{"formula": "Ti3VSi4", "sg": "Pmmm", "case": "uniaxially strained by -1.2% along [100]", "xc": "GGA-PBEsol", "d_max from Si to its first coordination shell [Å]": 2.852, "mean transverse normal strain [%]": 0.440}
{"formula": "NaAlS2", "sg": "I41/amd", "xc": "GGA-PBEsol", "remark": "without LO-TO splitting", "highest-frequency Γ mode without LO–TO splitting [1/cm]": 470}
{"formula": "Rb4GaNbF12", "sg": "P-3m1", "xc": "HSE", "theoretical energy gap [eV]": 5.28}
{"formula": "Ga6P5As", "sg": "P-4m2", "case": "-1% uniaxial strain along [100]", "xc": "GGA-PBEsol", "electron effective mass m* [m₀]": 0.37}
{"formula": "titanium monosilicide", "sg": "Cmmm", "xc": "GGA-PBEsol", "remark": "without LO-TO splitting", "highest-frequency Γ mode without LO–TO splitting [1/cm]": 363}
{"formula": "Fe7Co", "sg": "Cmmm", "xc": "GGA-PBEsol", "net magnetic moment μ [Bohr magnetons per atom]": 2.23}
{"formula": "InGa2AlSb4", "sg": "Cm", "case": "uniaxially strained by +1.5% along [100]", "xc": "GGA-PBE", "a-axis lattice constant [Å]": 15.05, "b-axis length [Å]": 4.462, "c lattice constant [Å]": 7.728, "mass density [g/cm^3]": 4.998, "average nearest-neighbor distance [Å]": 2.720, "shortest Al–neighbor distance in the first coordination shell [Å]": 2.712}
{"formula": "Pt8Bi2Te", "sg": "P4/mmm", "xc": "GGA-PBEsol", "mean atomic volume [A^3/atom]": 18.1}
{"formula": "NbSnO4", "sg": "Cmmm", "case": "pressure: 6 GPa", "xc": "GGA-PBEsol", "a-axis lattice constant [Å]": 6.728, "b-axis length [Å]": 6.838, "c lattice constant [Å]": 3.070, "mass density [g/cm^3]": 6.482, "average nearest-neighbor distance [Å]": 2.014, "shortest Nb–neighbor distance in the first coordination shell [Å]": 1.979}
{"formula": "Zn2SnSiO6", "sg": "R3", "case": "under biaxial strain of +3% in the (0001) plane", "xc": "optB88-vdW", "electron effective mass m* [m₀]": 0.22}
{"formula": "Si6C5Ge", "sg": "Cm", "case": "under biaxial strain of +1% in the (001) plane", "xc": "GGA-PBE", "mean atomic volume [A^3/atom]": 12.1}
{"formula": "HfZr3O8", "sg": "Cm", "xc": "MACE-MPA-0+D3(BJ) (machine-learned potential)", "remark": "without LO-TO splitting", "highest-frequency Γ mode without LO–TO splitting [1/cm]": 790}
{"formula": "Ga5Al3Te8", "sg": "P3m1", "xc": "PET-MAD-S 1.6+D3(BJ) (machine-learned potential)", "elastic constant C44 [GPa]": 9.18}
{"formula": "HfTi6C2N5", "sg": "R3m", "case": "under biaxial strain of -3.6% in the (0001) plane", "xc": "MACE-MPA-0 (machine-learned potential)", "mean atomic volume [A^3/atom]": 9.6}
{"formula": "GeOSe", "sg": "P4/nmm", "xc": "GGA-PBEsol", "mass density [g/cm^3]": 4.927, "average nearest-neighbor distance [Å]": 2.257, "a-axis lattice constant [Å]": 3.565, "c lattice constant [Å]": 8.888, "⟨d⟩ from the Ge site to its 4 NNs [Å]": 2.069}
{"formula": "NbWMoSi6", "sg": "Fmm2", "case": "under biaxial strain of -1.2% in the (001) plane", "xc": "PET-MAD-S 1.6 (machine-learned potential)", "energy difference ΔE with respect to the unstrained lattice [meV atom⁻¹]": 6.069, "⟨σ_∥⟩ (tension positive) [GPa]": -6.141}
{"formula": "Zn2Ga3AlO8", "sg": "R-3m", "xc": "GGA-PBEsol", "formation energy from the elements [eV atom⁻¹]": -2.07}
{"formula": "WGeO4", "sg": "P213", "xc": "r²SCAN", "formation energy from the elements [eV atom⁻¹]": -1.89}
{"formula": "rutile stannic oxide", "sg": "P42/mnm", "case": "Imma symmetry before relaxation", "xc": "GGA-PBE", "mass density [g/cm^3]": 6.633, "average nearest-neighbor distance [Å]": 2.089, "a-axis lattice constant [Å]": 4.827, "c lattice constant [Å]": 3.238, "d_min(Sn–any atom) [Å]": 2.089, "measured": "density 7 g/cm³ (288 to 298 K), a = 4.737, c = 3.185 Å (tetragonal)"}
{"formula": "MgHgO2", "sg": "P3m1", "xc": "GGA-PBEsol", "mean atomic volume [A^3/atom]": 14.3}
{"formula": "Ti3C2Ge", "sg": "P63/mmc", "xc": "GGA-PBE", "remark": "doubtful: it includes the strain energy of another functional's geometry", "formation energy from the elements [eV atom⁻¹]": -0.88}
{"formula": "RhCo", "sg": "Pm-3m", "xc": "MS2", "electronic density of states near the Fermi level (within about 0.2 eV) [states/eV per atom]": 0.646, "mean Fermi velocity ⟨v_F⟩ [10⁵ m/s]": 5.030, "spin polarization around the Fermi energy [%]": -67.43, "largest atomic spin magnetic moment [μB]": 2.242}
{"formula": "wurtzite boron arsenide", "sg": "P63mc", "case": "under biaxial strain of +2.4% in the (0001) plane", "xc": "GFN1-xTB (tight binding)", "mean atomic volume [A^3/atom]": 13.6, "measured": "unstrained BAs (F-43m): volume 13.63 Å³/atom (diffraction)"}
{"formula": "CoCu", "sg": "P-6m2", "xc": "optB88-vdW", "electronic density of states near the Fermi level (within about 0.2 eV) [states/eV per atom]": 1.032, "mean Fermi velocity ⟨v_F⟩ [10⁵ m/s]": 3.046, "spin polarization around the Fermi energy [%]": -66.40, "largest atomic spin magnetic moment [μB]": 1.513}